First-principles data

Calculations on ordered Hg0.5Zn0.5SnO2 (Imm2) (P = 3 GPa) with r2SCAN+rVV10 yield a lattice constant a of 5.294 Å, a lattice constant b of 5.506 Å, a lattice constant c of 8.376 Å, a density of 7.718 g/cm³, a mean distance to the nearest neighbour of 2.081 Å and a mean distance from the Hg site to its 4 nearest neighbours of 2.385 Å.

When LaNi2As2 (P4/nmm) is measured, c = 9.47 Å (tetragonal CaBe2Ge2-type, diffraction). Calculations on LaNi2As2 (P4/nmm) with DFT (PBE) yield a lattice constant a of 4.257 Å and a lattice constant c of 9.501 Å.

Calculations on CaMnSi3O8 (Pc) with PBE+U yield a lattice constant a of 8.243 Å, a lattice constant b of 5.103 Å, a lattice constant c of 11.97 Å and a β of the conventional cell of 132.7 °.

Experiment gives LaNi2Ge2 (I4/mmm) a = 4.187, c = 9.918 Å (CeAl2Ga2 type). With DFT (PBEsol), we obtain for LaNi2Ge2 (I4/mmm) a lattice constant a of 4.157 Å, a lattice constant c of 9.790 Å, a density of 7.883 g/cm³ and a mean distance to the nearest neighbour of 2.534 Å.

Experiment gives CuV2O6 (P-1) a = 3.543 Å (diffraction, on the paper's own axes). With DFT (PBEsol), we obtain for CuV2O6 (P-1) ((010) in-plane biaxial strain of -0.75%) a lattice constant a of 3.561 Å, a lattice constant b of 4.937 Å, a lattice constant c of 6.647 Å, a density of 3.930 g/cm³, a mean distance to the nearest neighbour of 1.732 Å and a shortest distance from V to its first shell of neighbours of 1.662 Å.

Calculations on GeSiCSn (P3m1) with DFT (PBE) yield a lattice constant a of 3.352 Å, a lattice constant c of 15.14 Å, a density of 5.216 g/cm³ and a mean distance to the nearest neighbour of 2.222 Å.

In experiments on unstrained BN (hexagonal (h-BN), P63/mmc), a = 2.5, c = 6.6 Å. In experiments on unstrained BN (hexagonal, P63/mmc), the density is 2.25 g/cm³ (theoretical). With rVV10, we obtain for hexagonal BN (uniaxial strain ε = -1.6% along [1-100]) a lattice constant a of 2.491 Å, a lattice constant c of 6.647 Å, a density of 2.284 g/cm³, a mean distance to the nearest neighbour of 1.437 Å, a shortest distance from B to its first shell of neighbours of 1.437 Å and a longest distance from B to its first shell of neighbours of 1.450 Å.

With DFT (PBEsol), we obtain for HfSnS4 (P-4m2) (P = 6 GPa) a lattice constant a of 4.255 Å, a lattice constant c of 6.464 Å, a density of 6.037 g/cm³, a mean distance to the nearest neighbour of 2.467 Å, a shortest distance from Hf to its first shell of neighbours of 2.433 Å and a longest distance from Hf to its first shell of neighbours of 2.433 Å.

Calculations on InGa2N3 (P3m1) (uniaxial strain ε = -1.2% along [1-100]) with DFT (PBEsol) yield a lattice constant a of 3.265 Å, a lattice constant c of 8.145 Å, a density of 6.491 g/cm³, a mean distance to the nearest neighbour of 1.965 Å, a shortest distance from N to its first shell of neighbours of 1.915 Å and a longest distance from N to its first shell of neighbours of 2.164 Å.

Calculations on ordered In0.5Al0.5N (R-3m) with DFT (PBEsol) yield a lattice constant a of 3.076 Å, a lattice constant c of 15.27 Å, a density of 6.762 g/cm³ and a mean distance to the nearest neighbour of 2.139 Å.

Calculations on Cd3Zn3S5Se (P3m1) with DFT (PBEsol) yield a lattice constant a of 3.977 Å, a lattice constant c of 19.68 Å, a density of 4.758 g/cm³ and a mean distance to the nearest neighbour of 2.381 Å.

Calculations on ordered GeS0.375Se0.25Te0.375 (C2/m) (P = 3 GPa) with r2SCAN meta-GGA yield a lattice constant a of 26.01 Å, a lattice constant b of 3.957 Å, a lattice constant c of 6.821 Å, a density of 5.788 g/cm³, a mean distance to the nearest neighbour of 2.693 Å and a shortest distance from Te to its first shell of neighbours of 2.854 Å.